Experiment gives MgSe (zinc blende, F-43m) a band gap of 4.05 eV (300 K). According to HSE06 hybrid DFT, MgSe in P42/mnm has a theoretical bandgap energy of 3.6 eV.

In experiments on unstrained TaScBa2O6 (Fm-3m), the band gap is 4.66 eV (powder, diffuse reflectance). At the RS-DDH level, TaScBa2O6 in I4/mmm (cell parameters taken from Ba2YTaO6) shows a theoretical bandgap energy of 5.0 eV.

At the M08-HX level, InSi3C3N in Pm shows a theoretical bandgap energy of 5.5 eV.

In experiments on Al2GaN3 (alloy, P63mc), the band gap is 4.87 eV (film, optical transmittance and reflectance). According to GW (G₀W₀@r2SCAN), Al2GaN3 in Imm2 has a theoretical bandgap energy of 4.8 eV.

According to HSE06 hybrid DFT, Ga3AlPBi3 in Pmm2 has a theoretical bandgap energy of 0.0 eV.

According to r2SCAN meta-GGA, Au2CuTa4 in Cmmm has a theoretical bandgap energy of 0.0 eV.

At the DFT-LDA level, Ag3Pt4Zn in I4/mmm (on the lattice of Mg3Pt4Zn) shows a theoretical bandgap energy of 0.0 eV.

At the OFR2 level, Sc2Te2Se in Cc shows a theoretical bandgap energy of 0.6 eV.